Task: estimate the r²SCAN+rVV10 with HSE06 band edges result for R-3c Al2O3(01-12) on Pnma YAlO3(110).
Answer: valence offset (film less substrate) 0.599 eV and conduction offset (film less substrate) 1.44 eV

Q: What does r²SCAN+rVV10 give for the GaS(0001)/InSe(0001) (P6<sub>3</sub>/mmc) interface?
A: The work of separation is 0.207 J/m², the shortest distance across is 3.60 Å and the interface dipole is -0.0481 eV.

Q: What does r²SCAN+rVV10 with HSE06 band edges give for Pm-3m TiIr3(100) on Fm-3m CaS(100) (remark: this method failed a lab check: a barrier's change between two metals on one substrate)?
A: The electron barrier is 0.544 eV and the hole barrier is 2.85 eV.

Task: estimate the r²SCAN+rVV10 result for a cubic AlP(110)/rhombohedral BaSnF₆(112̄0) junction.
Answer: work of separation 0.872 J/m², shortest distance across 1.70 Å and interface dipole 0.975 eV

Q: What does r²SCAN+rVV10 with HSE06 band edges give for an AlGaN<sub>2</sub>(100) [wurtzite (11-20)]/Zn<sub>2</sub>PN<sub>3</sub>(100) heterostructure?
A: The valence offset (film less substrate) is 0.209 eV and the conduction offset (film less substrate) is 0.386 eV.

Q: What does r²SCAN give for monoclinic InO<sub>4</sub>V [C2/m]?
A: The volume is 13.8 Å³ per atom.
When InO4V (Cmcm) is measured, the volume is 13.53 Å³/atom (diffraction).

Task: estimate the PBEsol result for β-Zn2V2O7 [C2/m].
Answer: density 4.34 g/cm³ and energy above competing phases 23 meV/atom

Q: What does HSE06 + spin-orbit coupling give for In0.4375Ga0.5625As0.4375Sb0.5625/AlSb on InAs(001)?
A: The electron barrier from the first layer into the second is 0.889 eV, the hole barrier from the first layer into the second is 0.224 eV, the computed first layer's gap is 0.307 eV and the computed second layer's gap is 1.42 eV.

Q: What does r²SCAN+rVV10 give for the Li<sub>2</sub>S(111)/Li<sub>2</sub>CeP<sub>2</sub>(0001) interface?
A: The work of separation is 0.957 J/m², the shortest distance across is 2.41 Å and the interface dipole is 0.00602 eV.

Q: What does r²SCAN+rVV10 give for the ZnO(0001)A/BAs(111)B interface?
A: The work of separation is 3.50 J/m², the shortest distance across is 1.40 Å and the interface dipole is -1.07 eV.

Task: estimate the r²SCAN+rVV10 result for cubic As<sub>7</sub>Ga<sub>8</sub>N [F-43m].
Answer: work of adhesion to MgO(001) by r2SCAN+rVV10 0.30 J/m²

Task: estimate the r²SCAN+rVV10 with HSE06 band edges result for a MgBr<sub>2</sub>(0001)/Te(10-10) heterostructure.
Answer: valence offset (film less substrate) -3.30 eV and conduction offset (film less substrate) 1.75 eV

Q: What does r²SCAN+rVV10 give for the Pt(110)/MgAl<sub>2</sub>O<sub>4</sub>(110) interface (remark: this method failed a lab check: work of separation)?
A: The work of separation is 1.39 J/m².

Q: What does r²SCAN+rVV10 give for the HoRh(110)/AlN(11-20) interface, coincidence cell 2?
A: The shortest distance across is 2.25 Å and the interface dipole is 0.134 eV.

Q: What does HSE06 + spin-orbit coupling give for Si/Ge<sub>0.9375</sub>Sn<sub>0.0625</sub> on Si<sub>0.84</sub>Ge<sub>0.16</sub>(001)?
A: The electron barrier from the first layer into the second is 0.452 eV, the hole barrier from the first layer into the second is -1.12 eV, the computed first layer's gap is 1.02 eV and the computed second layer's gap is 0.359 eV.

Task: estimate the r²SCAN+rVV10 with HSE06 band edges result for R-3c Al2O3(01-12) on Pna21 BeSiN2(010).
Answer: valence offset (film less substrate) -1.67 eV and conduction offset (film less substrate) 0.0234 eV

Task: estimate the r²SCAN+rVV10 result for Fd-3m Ca2Ta2O7(100) on P4/mmm TlAlF4(001).
Answer: work of separation 1.16 J/m², shortest distance across 2.19 Å and interface dipole 1.33 eV

Task: estimate the r²SCAN+rVV10 result for the ZrTe<sub>3</sub>(001)/GaAs(110) interface.
Answer: shortest distance across 3.21 Å and interface dipole -0.335 eV

Q: What does r²SCAN+rVV10 with HSE06 band edges give for a tetragonal ZrO<sub>2</sub>(100)/BiGaO<sub>3</sub>(001) heterostructure?
A: The valence offset (film less substrate) is -0.465 eV and the conduction offset (film less substrate) is 2.29 eV.

Q: What does r²SCAN+rVV10 give for R-3m Sr2NBr(10-14) on P63/mmc BN(0001)?
A: The work of separation is 0.328 J/m², the shortest distance across is 3.17 Å and the interface dipole is 0.434 eV.

Q: What does r²SCAN give for I in Cu at 600 K?
A: The free energy of segregation to grain boundaries is -1.27 eV, the segregation energy at the deepest site is -1.49 eV and the volume added per dissolved atom is 16.4 Å³.

Task: estimate the r²SCAN+rVV10 result for the RuO<sub>2</sub>(110)/ZrGe<sub>2</sub>(021) interface.
Answer: work of separation 2.36 J/m², shortest distance across 1.83 Å and contact potential 0.725 eV

Q: What does r²SCAN give for TlS [Fm-3m]?
A: The energy of formation is -0.28 eV per atom.
When TlS (I4/mcm) is measured, the formation enthalpy is -52.72 kJ/mol (298 K).

Q: What does a dielectric-dependent hybrid + spin-orbit coupling give for AgNbO<sub>3</sub>/NaTa<sub>0.25</sub>Sb<sub>0.75</sub>O<sub>3</sub> on GdScO<sub>3</sub>(001) (remark: this method failed a lab check: barrier for electrons)?
A: The electron barrier from the first layer into the second is 0.338 eV.

Task: estimate the r²SCAN result for monoclinic AlO<sub>4</sub>W [C2/m].
Answer: volume 9.9 Å³ per atom
Experiment gives AlO4W (C2/m) a volume of 9.78 Å³/atom (diffraction).

Q: What does r²SCAN+rVV10 give for the Pt(100)/LaOBr(001) interface (remark: this method failed a lab check: work of separation)?
A: The work of separation is 0.603 J/m².

Task: estimate the r²SCAN result for orthorhombic In<sub>3</sub>SnTe<sub>4</sub>Zr<sub>4</sub> [Pmmm].
Answer: energy of formation -0.71 eV per atom

Q: What does r²SCAN+rVV10 with HSE06 band edges give for a MgF<sub>2</sub>(101)/ilmenite-type CaSnO<sub>3</sub>(0001) heterostructure?
A: The valence offset (film less substrate) is -2.77 eV and the conduction offset (film less substrate) is 2.06 eV.

Task: estimate the r²SCAN+rVV10 result for the SiS<sub>2</sub>(100)/CdTe(111)B interface.
Answer: work of separation 0.179 J/m², shortest distance across 2.76 Å and interface dipole -0.760 eV

Task: estimate the r²SCAN result for an orthorhombic In<sub>3</sub>O<sub>2</sub>Sr<sub>7</sub>(110) slab [Cmmm].
Answer: surface energy 0.65 J/m²

Task: estimate the r²SCAN+rVV10 result for Zr(0001) on La2O3(0001) (A-type sesquioxide structure).
Answer: spacing 1.41 Å

Q: What does r²SCAN+rVV10 give for the NaBr(100)/SrN<sub>6</sub>(011) interface?
A: The work of separation is 0.266 J/m², the shortest distance across is 2.48 Å and the interface dipole is -0.399 eV.